Calculations on HgAl2Se4 (No. 82) (using the HgAl2S4 cell parameters) with HSE06@PBE yield a theoretical minimum direct band gap of 2.594 eV.
With DFT-r2SCAN, we obtain for NbWC (No. 129) an enthalpy of formation of -0.43 eV/atom.
With DFT-PBEsol, we obtain for AlB2As3 (No. 119) a second-order elastic constant C33 of 213.1 GPa, a second-order elastic constant C44 of 83.71 GPa, a Poisson's ratio from the Hill-averaged bulk and shear moduli of 0.218, an estimated Vickers hardness (empirical correlation) of 11.41 GPa, a longitudinal sound velocity vl (polycrystalline) of 6.757 km/s and an aggregate shear-wave velocity VS of 4.056 km/s.
With WC, we obtain for Ti2AlC MAX phase (No. 194) (under biaxial strain of +0.75% in the (0001) plane) a DOS within ~0.2 eV of EF of 0.338 states/eV per atom.
Experiment gives Sb (A7, R-3m) at ambient pressure a = 4.301, c = 11.232 Å (78 K). Experiment gives Sb (alpha (grey), rhombohedral, R-3m) at ambient pressure a density of 6.68 g/cm³ (298 K). Calculations on rhombohedral Sb (R-3m) (at 0.5 GPa) with DFT-PBEsol yield a lattice parameter a of 4.314 angstrom, a cell length c of 10.97 angstrom, a volumetric mass density of 6.862 g/cc, an average nearest-neighbor distance of 2.930 angstrom, a min. Sb–1NN distance of 2.930 angstrom and a d_max from Sb to its first coordination shell of 3.267 angstrom.
With DFT-PBEsol, we obtain for TiMoHfC (No. 186) a DOS within ~0.2 eV of EF of 1.144 states/eV per atom.
When SrSe (Fm-3m) is measured, the volume is 30.23 Å³/atom (diffraction). Calculations on rock-salt SrSe (No. 225) with DFT-PBEsol yield a volume of 29.9 Å^3/atom.
Calculations on ordered Sn0.5Si0.5O2 (No. 82) with DFT (LDA) yield a conduction-band effective mass of 0.59 m_0.
Measurements on Ti (P63/mmc) find a volume of 17.66 Å³/atom (diffraction). Calculations on α-Ti (P63/mmc) with MEAM (force field) yield a volume of 17.6 Å^3/atom.
Experiment gives PdCu (Pm-3m) a volume of 13.34 Å³/atom (diffraction). With DFT-PBEsol, we obtain for beta-PdCu a volume of 13.0 Å^3/atom.
Calculations on rutile SnO2 (P42/mnm) (+1.5% biaxial strain in the (001) plane, other dimensions held) with rigid-ion Morse (force field) yield a strain energy per atom of 7.924 meV/atom and a mean biaxial stress (tension positive) of 6.780 GPa.
When unstrained K2Te (Fm-3m) is measured, the volume is 46.50 Å³/atom (diffraction). Calculations on antifluorite K2Te (under biaxial strain of +1% in the (001) plane) with PET-MAD-S 1.6 (machine-learned potential) yield a volume of 45.7 Å^3/atom.
In experiments on BN (F-43m), the volume is 5.91 Å³/atom (diffraction). Calculations on c-BN with TPSS yield a volume of 6.0 Å^3/atom.
Calculations on BP (No. 194) with DFT-PBE (remark: doubtful: it includes the strain energy of another functional's geometry) yield a total energy per atom referenced to the zinc-blende (B3) structure of 1231 meV/atom.
With DFT-r2SCAN, we obtain for 3C-SiC (No. 216) an energy relative to wurtzite of -4.06 meV/atom.
With DFT-PBEsol, we obtain for GaAl2PSb2 (No. 156) a second-order elastic constant C44 of 29.47 GPa, a Poisson's ratio from the Hill-averaged bulk and shear moduli of 0.268, an estimated Vickers hardness (empirical correlation) of 5.018 GPa, a longitudinal sound velocity vl (polycrystalline) of 4.967 km/s, an aggregate shear-wave velocity VS of 2.796 km/s and a Debye temperature (elastic) of 312.9 K.